Calculated properties

With PET-OMat-S (machine-learned potential), we obtain for cubic Mg6Ga2N (Fm-3m) a shear modulus (Hill average) of 31.00 GPa, a Young's modulus (Hill average) of 77.45 GPa, an elastic constant C11 of 82.88 GPa, an elastic constant C12 of 35.81 GPa, an elastic constant C44 of 37.28 GPa and a Poisson's ratio (Hill average) of 0.249.
Calculations on Ag2HfSeTe2 (Cmc21) with DFT (PBEsol) yield a calculated band gap of 0.00 eV.
With DFT (PBEsol), we obtain for orthorhombic SrCuH3 (Cmc21) a mean electron mass of 0.61 electron masses.
Calculations on trigonal Ta2CB (P-3m1) with HSEsol+SOC yield a volume of 12.1 Å³ per atom.
Experiment gives PbCl4 (C2/c) at ambient pressure a volume of 30.40 Å³/atom (150 K, diffraction). Calculations on tetragonal lead tetrachloride (I-42m) (P = 1.5 GPa) with sX-LDA yield a volume of 25.8 Å³ per atom.
Calculations on tetragonal Zr3Pd4As4 (I-42m) (fixed Zr3Pd4Sb4 cell) with hybrid DFT (HSE06) yield a calculated band gap of 0.77 eV.
Experiment gives unstrained HgO (montroydite, Pnma) a band gap of 1.9 eV. Calculations on cinnabar-type mercuric oxide (under biaxial strain of +3% in the (11-20) plane) with TASK yield a calculated band gap of 2.04 eV.
Calculations on orthorhombic LaHg3Si (Fmm2) with AM05 yield a density of states within about 0.4 eV of the Fermi level of 0.363 states/eV per atom.
With r²SCAN+D3(BJ)-ATM, we obtain for rhombohedral Sc2SiSe (R-3m) a volume of 20.3 Å³ per atom.
Calculations on cubic K2HfTaO6 (Fm-3m) with DFT (PBEsol) (remark: without LO-TO splitting) yield a top optical phonon of 862 cm⁻¹.
Calculations on trigonal Pb5SnS4Se2 (P-3m1) (+2.4% biaxial (11-20) strain at constant perpendicular cell length) with SevenNet-l3i5 (machine-learned potential) yield an energy relative to the unstrained cell of 10.82 meV/atom and a mean in-plane stress, positive in tension of 2.467 GPa.
Calculations on triclinic ZnIn3PTe4 (P1) with PET-OMat-S+D3(BJ) (machine-learned potential) yield a volume of 31.1 Å³ per atom.